* PbCdSe2 (P3m1): r2SCAN+rVV10 volume 29.4 Å³/atom
* Na3I6Br (C2/m), no spin: r2SCAN+rVV10 volume 36.7 Å³/atom
* Ti4NbOs2Cu (P4/mmm): DFT-LDA volume 14.5 Å³/atom
* GdMgTl (P63mc): r2SCAN meta-GGA volume 25.7 Å³/atom
* KHSO4 (P21): r2SCAN meta-GGA volume 13.8 Å³/atom; vs expt.: KHSO4 (Pbca): volume 13.95 Å³/atom (diffraction)
* ScMnP (Pnma): r2SCAN meta-GGA volume 15.3 Å³/atom
* NbSb2 (C2/m): DFT (PBE) volume 23.1 Å³/atom; vs expt.: volume 22.25 Å³/atom (130 K, diffraction)
* Zn2VN3 (Cmc21): r2SCAN+rVV10 volume 11.4 Å³/atom